Simulation summary

PBEsol predicts that I2 Pb1 S2 Sn2 (No. 12) has an average volume per atom of 33 Å3/atom.
r2SCAN gives Ga1 P1 Sc2 (No. 63) (under biaxial strain of -1% in the (001) plane) an average volume per atom of 19 Å3/atom.
PET-MAD-S 1.6 (machine-learned potential) gives K2CdSnS4 (I-4) an average volume per atom of 29 Å3/atom.
r2SCAN gives NbPd2 (Immm) (at 2 GPa) an average volume per atom of 15 Å3/atom.
PBEsol gives MgZn3O4 (P-43m) an average volume per atom of 12 Å3/atom.
PET-OMat-S (machine-learned potential) predicts that Al5 Ga1 Ni2 Ru4 (No. 139) has an average volume per atom of 13 Å3/atom.
PBEsol+U predicts that F6 Zn1 Zr1 (No. 148) has an average volume per atom of 16 Å3/atom.
r2SCAN+rVV10 predicts that ilmenite-type ZnSnO3 (No. 148) has an average volume per atom of 11 Å3/atom.
PBEsol gives Ag1 Al1 Y1 (No. 194) an average volume per atom of 21 Å3/atom.
BEEF-vdW gives D022 TaNi3 an average volume per atom of 13 Å3/atom. When TaNi3 (I4/mmm) is measured, the volume is 12.26 Å³/atom (diffraction).
HSE06 gives Ge4 Si1 Sn3 (No. 38) an average volume per atom of 27 Å3/atom.
PET-OMAD-S (machine-learned potential) gives Ga2AlPN2 (Imm2) an average volume per atom of 14 Å3/atom.
r2SCAN+SOC predicts that Au1 Ba1 Sn1 (No. 194) (under biaxial strain of -0.75% in the (11-20) plane) has an average volume per atom of 32 Å3/atom.
r2SCAN gives Mg3 O4 Zn1 (No. 215) (at 4 GPa) an average volume per atom of 11 Å3/atom.
MACE-MPA-0 (machine-learned potential) gives MgZnHg2SeTe3 (Pmm2) an average volume per atom of 33 Å3/atom.
SevenNet-l3i5 (machine-learned potential) gives Ag3 Rh1 Zn4 (No. 123) an average volume per atom of 16 Å3/atom.
PBEsol predicts that Al4 Ga1 P5 (No. 82) (under biaxial strain of +1% in the (110) plane) has an average volume per atom of 21 Å3/atom.
LDA predicts that F1 N1 Sr2 (No. 166) has an average volume per atom of 18 Å3/atom.
r2SCAN gives Si1 Ta3 (No. 139) an average volume per atom of 17 Å3/atom.
PET-OMAD-S+D3(BJ) (machine-learned potential) predicts that Ba1 Ca1 Li2 Sb2 (No. 164) has an average volume per atom of 25 Å3/atom.
HSE06 predicts that O6 Pb1 Sr1 Ti2 (No. 25) has an average volume per atom of 12 Å3/atom.
PET-OMAD-S (machine-learned potential) predicts that Ag1 Al1 Hg2 Se4 (No. 121) has an average volume per atom of 26 Å3/atom.
HSE03+SOC predicts that C2 P2 Ti1 V3 (No. 156) has an average volume per atom of 11 Å3/atom.
r2SCAN+SOC predicts that Ba1 N2 Ti1 (No. 122) (at 5 GPa) has an average volume per atom of 16 Å3/atom.